When In<sub>5</sub>AlN<sub>6</sub> in P-4m2 (under biaxial strain of +2.25% in the (001) plane, other dimensions fixed) is calculated with r²SCAN, the theoretical minimum vertical band gap is 0.195 eV.
When SnWO<sub>5</sub> in Pm (under uniaxial strain of +1.2% in the [001] direction) is calculated with PBEsol, the theoretical minimum vertical band gap is 0.829 eV.
We ran HSE06@PBE on Sr<sub>2</sub>ZrPbO<sub>6</sub> in P4mm and found that its theoretical minimum vertical band gap is 2.738 eV.
When HfTiSnSiO<sub>8</sub> in I-4m2 is calculated with HSE06, the theoretical minimum vertical band gap is 4.453 eV.
We ran HSE06@PBE on In<sub>3</sub>GaP<sub>4</sub> in Cm (biaxial ε<sub>∥</sub> = +1.5%, (001) plane) and found that its theoretical minimum vertical band gap is 0.999 eV. In the lab, In0.75Ga0.25P (P63mc) shows a band gap of 1.6 eV (nanostructure, 10 K, photoluminescence assigned to band-to-band emission).
When silicon dioxide (SiO<sub>2</sub>) in Pna2<sub>1</sub> (under uniaxial strain of +3% in the [001] direction) is calculated with HSE06@PBE, the theoretical minimum vertical band gap is 7.303 eV. Experiment gives unstrained SiO2 (P42/mnm) an optical gap of 8.75 eV (single crystal, 290 K, optical absorption threshold).
We ran HSE06@PBE on Hf3ZrS8 in C2/m (+1% uniaxial strain along [001]) and found that its theoretical minimum vertical band gap is 1.783 eV.
When NaLaZr<sub>2</sub>O<sub>6</sub> in I-42m (biaxial ε<sub>∥</sub> = +3%, (001) plane) is calculated with HSE06@PBE, the theoretical minimum vertical band gap is 5.424 eV.